compound  symmetry  system  functional  average volume per atom [A^3/atom]  lab value
wurtzite GaP  -  -  MACE-MPA-0+D3(BJ) (machine-learned potential)  20.3  GaP (F-43m): volume = 20.24 Å³/atom (diffraction)
Hf2TaWSi2  P2_1/m, No. 11  4 + 4 superlattice  PET-OMat-S (machine-learned potential)  17.2  -
PrCuO3  R-3c, No. 167  -  PBEsol  11.1  -
AgAuO2  P2/m, No. 10  1 + 1 superlattice  MACE-MPA-0+D3(BJ) (machine-learned potential)  14.5  -
Zr2PtCo3Ge4  P-4m2, No. 115  -  PBEsol  14.8  -
Ta2Nb2C3  R3m  4 + 4 superlattice  r2SCAN  12.4  -
Sc2Ag2Cu2InGa  P-4m2, No. 115  3 + 3 superlattice  PET-MAD-S 1.6 (machine-learned potential)  16.9  -
Zr2CuP2  P6_3/mmc, No. 194  -  r2SCAN  16.5  -
GaPO4  I-4, No. 82  -  r2SCAN  14.9  GaPO4 (P3121): volume = 12.74 Å³/atom (293 K, diffraction)
Mo4C3  R-3m  -  PBEsol  11.2  -
CuAgO3  P2  2 + 2 superlattice  r2SCAN  11.2  -
wurtzite MgO  -  -  PET-OMat-S+D3(BJ) (machine-learned potential)  11.9  MgO (Fm-3m): volume = 9.34 Å³/atom (296 K, diffraction)